Computed values

Within r2SCAN+U, FeVO₃(OH) (Cc) is found to have a largest atomic moment of 3.91 μB, a magnetisation of 0.00 T and a lead of parallel spins over the best other order of -87.4 meV per magnetic atom.
the cesium silver ruthenium chloride Cs₂AgRuCl₆ (Fm-3m) was studied in r2SCAN+rVV10, where its largest atomic moment equals 0.75 μB and its magnetisation equals 0.00 T.
Within r2SCAN+rVV10, Mg3MnTe4 (Amm2) is found to have a largest atomic moment of 4.39 μB, a magnetisation of 0.00 T and a lead of parallel spins over the best other order of -27 meV per magnetic atom.
the manganese chromium fluoride MnCrF₄ (I4₁md) was studied in r2SCAN+U, where its largest atomic moment equals 4.26 μB, its magnetisation equals 0.58 T and its lead of parallel spins over the best other order equals -4 meV per magnetic atom.
Within r2SCAN+U+rVV10, the nickel iron bromide NiFeBr₄ (P2₁) is found to have a largest atomic moment of 3.62 μB, a magnetisation of 0.00 T and a lead of parallel spins over the best other order of -2.3 meV per magnetic atom.
Within r2SCAN+U, the potassium vanadium oxide K₂V₅O₁₃ (C2) (remark: the magnetic order is undecided) is found to have a largest atomic moment of 0.66 μB, a magnetisation of 0.03 T and a lead of parallel spins over the best other order of 0.0 meV per magnetic atom.
MoN2Cl4 (I4/m) was studied in r2SCAN+U+rVV10, where its largest atomic moment equals 1.06 μB, its magnetisation equals 0.00 T and its lead of parallel spins over the best other order equals -9 meV per magnetic atom.
Within r2SCAN+U, Fe₄B₆O₁₃ (P6₃mc) (remark: the magnetic order is undecided) is found to have a largest atomic moment of 3.41 μB, a magnetisation of 0.47 T and a lead of parallel spins over the best other order of -2 meV per magnetic atom.
Li₂FeSiO₄ (P2/c) was studied in r2SCAN+U, where its largest atomic moment equals 3.34 μB, its magnetisation equals 0.00 T and its lead of parallel spins over the best other order equals -423 meV per magnetic atom.
Mn2CrSbO6 (P21/c) was studied in r2SCAN+U, where its largest atomic moment equals 4.21 μB, its magnetisation equals 0.00 T and its lead of parallel spins over the best other order equals -20 meV per magnetic atom. Experiment gives it an ordered moment of 4.8 μB (for Mn, 2 K, neutron powder diffraction).
the molybdenum chloride MoCl₃ (Pmmn) was studied in GGA-PBE, where its largest atomic moment equals 1.51 μB, its magnetisation equals 0.00 T and its lead of parallel spins over the best other order equals -66 meV per magnetic atom.
Within r2SCAN+U, the lithium chromium oxide Li₂CrO₃ (P-1) (remark: the magnetic order is undecided) is found to have a largest atomic moment of 1.83 μB, a magnetisation of 0.49 T and a lead of parallel spins over the best other order of 3 meV per magnetic atom.
CaFeO3 (Pnma) was studied in r2SCAN+rVV10 (remark: the magnetic order is undecided), where its largest atomic moment equals 3.10 μB, its magnetisation equals 0.85 T, its size of the spin polarisation at Fermi level equals 4 % and its lead of parallel spins over the best other order equals 2 meV per magnetic atom. In the lab, CaFeO3 (Pnma) shows an ordered moment of 3.5 μB (for Fe, the larger of two Fe moments, in a spiral model, at 15 K, by neutron diffraction, on a powder).
Within r2SCAN+U, Mn3Si2F6 (R-3m) is found to have a largest atomic moment of 4.29 μB, a magnetisation of 0.00 T and a lead of parallel spins over the best other order of -7 meV per magnetic atom.
Sr₂NiTeO₆ (I4/m) was studied in r²SCAN, where its largest atomic moment equals 1.65 μB, its magnetisation equals 0.00 T and its lead of parallel spins over the best other order equals -34 meV per magnetic atom.
KMnI3 (Pnma) was studied in GGA-PBE, where its largest atomic moment equals 4.39 μB, its magnetisation equals 0.00 T and its lead of parallel spins over the best other order equals -13 meV per magnetic atom.
Within HSE06, tetragonal perovskite CsAgF₃ is found to have a largest atomic moment of 0.56 μB and a magnetisation of 0.00 T.
Mn4F15 (P1) was studied in r2SCAN+U (remark: the magnetic order is undecided), where its largest atomic moment equals 3.19 μB, its magnetisation equals 0.64 T and its lead of parallel spins over the best other order equals 0.0 meV per magnetic atom.
Within r²SCAN, Li2Ni3F12 (P2) (remark: the magnetic order is undecided) is found to have a largest atomic moment of 1.69 μB, a magnetisation of 0.00 T and a lead of parallel spins over the best other order of -1 meV per magnetic atom.
Mn2PN3 (Cmc21) was studied in r²SCAN, where its largest atomic moment equals 3.78 μB, its magnetisation equals 0.00 T and its lead of parallel spins over the best other order equals -314.5 meV per magnetic atom.
Within r²SCAN, PdSb₂O₆ (P-31m) is found to have a largest atomic moment of 1.38 μB.
intermetallic Sc₃Bi (Pm-3m) was studied in r²SCAN, where its largest atomic moment equals 0.82 μB, its magnetisation equals 0.42 T, its size of the spin polarisation at Fermi level equals 44 % and its lead of parallel spins over the best other order equals 57 meV per magnetic atom.
the potassium copper manganese fluoride KCuMnF₆ (P2/m) was studied in r²SCAN (remark: the magnetic order is undecided), where its largest atomic moment equals 3.26 μB, its magnetisation equals 0.37 T and its lead of parallel spins over the best other order equals -104 meV per magnetic atom.
Within r²SCAN, RbUN2 (Imma) is found to have a largest atomic moment of 0.67 μB, a magnetisation of 0.00 T and a lead of parallel spins over the best other order of -18 meV per magnetic atom.
the cobalt iron oxide CoFe₅O₈ (F-43m) was studied in r2SCAN+U, where its largest atomic moment equals 4.00 μB, its magnetisation equals 1.00 T and its lead of parallel spins over the best other order equals -98 meV per magnetic atom.
the neptunium nickel boride NpNiB₄ (I4/mmm) was studied in r²SCAN (remark: the magnetic order is undecided), where its largest atomic moment equals 3.12 μB, its magnetisation equals 0.70 T and its size of the spin polarisation at Fermi level equals 38 %.
Within r²SCAN, GdCoC (P42/mmc) is found to have a largest atomic moment of 6.95 μB, a magnetisation of 0.00 T, a size of the spin polarisation at Fermi level of 0.0 % and a lead of parallel spins over the best other order of -45 meV per magnetic atom.
VTcBr6 (P31m) was studied in r2SCAN+U+rVV10, where its largest atomic moment equals 2.25 μB, its magnetisation equals 0.00 T and its lead of parallel spins over the best other order equals -124 meV per magnetic atom.
Within r²SCAN, the europium ruthenium hydride Eu₂RuH₆ (Fm-3m) is found to have a largest atomic moment of 6.76 μB, a magnetisation of 1.57 T and a lead of parallel spins over the best other order of 14 meV per magnetic atom.
FeRuSb₂O₈ (Imm2) was studied in r2SCAN+U, where its largest atomic moment equals 3.97 μB, its magnetisation equals 0.00 T, its size of the spin polarisation at Fermi level equals 0.0 % and its lead of parallel spins over the best other order equals -11.8 meV per magnetic atom.
Ni₃Se₄O₁₀Cl₂ (C2/m) was studied in r2SCAN+U, where its largest atomic moment equals 1.70 μB, its magnetisation equals 0.08 T and its lead of parallel spins over the best other order equals -2 meV per magnetic atom.
Within r²SCAN, the titanium nickel arsenide TiNi₄As₂ (P4₂/mnm) is found to have a largest atomic moment of 0.36 μB, a magnetisation of 0.11 T and a size of the spin polarisation at Fermi level of 5 %.